Calculated properties

At the r2SCAN+rVV10 level, B10F12 [I4_1/a, No. 88] shows a shear modulus of 12 GPa and a Young's modulus E of 29 GPa. At the r2SCAN level, CaCu3Ti4O12 [Im-3] shows a shear modulus of 123 GPa and a Young's modulus E of 312 GPa. Experiment gives CaCu3Ti4O12 (Im-3) a Young's modulus of 256 GPa (powder, instrumented indentation). According to r2SCAN, Cu2InAlSe4 [I-4] has a shear modulus of 27 GPa and a Young's modulus E of 71 GPa. According to r2SCAN, zircon-type ErVO4 has a shear modulus of 57 GPa and a Young's modulus E of 153 GPa. According to r2SCAN, τ-boride Co21Al2B6 has a shear modulus of 92 GPa and a Young's modulus E of 245 GPa. At the r2SCAN level, TiV2C2 [R-3m] shows a shear modulus of 139 GPa and a Young's modulus E of 349 GPa. At the r2SCAN level, LiMgPdSn-type VFeCoSi shows a shear modulus of 113 GPa and a Young's modulus E of 293 GPa. At the r2SCAN level, Ta2C [Pbcn, No. 60] shows a shear modulus of 146 GPa and a Young's modulus E of 373 GPa. At the r2SCAN level, Mn5Co3 [P4/mmm, No. 123] shows a shear modulus of 90 GPa and a Young's modulus E of 222 GPa. According to r2SCAN, fcc Ir [Fm-3m] has a shear modulus of 239 GPa and a Young's modulus E of 593 GPa. Experimentally, it has a shear modulus of 210 GPa (fcc, 298 K, annealed) and a Young's modulus of 517 GPa (fcc, 293 K, static). According to r2SCAN, Mg2Si5N8 [Pmn2_1, No. 31] has a shear modulus of 105 GPa and a Young's modulus E of 267 GPa. According to r2SCAN+rVV10, zincblende CdS [F-43m, No. 216] has a shear modulus of 16 GPa and a Young's modulus E of 44 GPa. In experiments on CdS (P63mc), the Young's modulus is 45 GPa. In experiments on CdS (hexagonal, P63mc), the shear modulus is 15 GPa (polycrystal, 293 K). According to r2SCAN, Ta2N [P-31m, No. 162] has a shear modulus of 163 GPa and a Young's modulus E of 415 GPa. Experimentally, Ta2N (P63/mmc) has a Young's modulus of 400 GPa (film, vacuum annealed at 600 C, on sapphire, nanoindentation). According to r2SCAN+rVV10, Y5ScN6 [C2/m] has a shear modulus of 134 GPa and a Young's modulus E of 321 GPa. At the r2SCAN level, Mg3Si9B36C [R3m, No. 160] shows a shear modulus of 128 GPa and a Young's modulus E of 306 GPa. At the r2SCAN level, ScHf2N3 [P-3m1, No. 164] shows a shear modulus of 183 GPa and a Young's modulus E of 443 GPa. At the r2SCAN level, Magnéli phase V4O7 shows a shear modulus of 88 GPa and a Young's modulus E of 232 GPa. According to r2SCAN, Ag2CdSnSe2S2 [C2, No. 5] has a shear modulus of 14 GPa and a Young's modulus E of 38 GPa. According to r2SCAN, Li2BaSiS4 [I-42m, No. 121] has a shear modulus of 24 GPa and a Young's modulus E of 61 GPa. According to r2SCAN, SrMg2Ga2N4 [Cm] has a shear modulus of 74 GPa and a Young's modulus E of 187 GPa. At the r2SCAN level, B2 NiAl shows a shear modulus of 85 GPa and a Young's modulus E of 220 GPa. When it is measured, the shear modulus is 76 GPa and the Young's modulus is 188 GPa (B2, polycrystal, 298 K, stoichiometric). According to r2SCAN, MgTi5Ga3 [P6_3/mcm, No. 193] has a shear modulus of 73 GPa and a Young's modulus E of 181 GPa. At the r2SCAN level, Ca2BeN2 [I4/mmm] shows a shear modulus of 44 GPa and a Young's modulus E of 113 GPa. According to r2SCAN+U, LiMo8O12(PO4)8 [P-1, No. 2] has a shear modulus of 33 GPa and a Young's modulus E of 82 GPa. At the r2SCAN+U+rVV10 level, Zn5O2(AsO4)2 [P-1, No. 2] shows a shear modulus of 38 GPa and a Young's modulus E of 105 GPa. At the r2SCAN level, PrMgGa [P-62m, No. 189] shows a shear modulus of 41.7 GPa and a Young's modulus E of 101 GPa. At the r2SCAN level, K2CdZnF6 [Fm-3m, No. 225] shows a shear modulus of 29 GPa and a Young's modulus E of 77 GPa. At the r2SCAN level, cubic double perovskite Ba2CaMoO6 shows a shear modulus of 69 GPa and a Young's modulus E of 173 GPa. At the r2SCAN level, BiAlTeO6 [P312, No. 149] shows a shear modulus of 77 GPa and a Young's modulus E of 199 GPa. According to r2SCAN+rVV10, KInTe2 [I4/mcm, No. 140] has a shear modulus of 14 GPa and a Young's modulus E of 35 GPa. At the r2SCAN level, Ba4Bi2O9 [P-1, No. 2] shows a shear modulus of 26 GPa and a Young's modulus E of 70 GPa. According to r2SCAN, SrSm3Mn4O12 [Pm, No. 6] has a shear modulus of 81 GPa and a Young's modulus E of 211 GPa.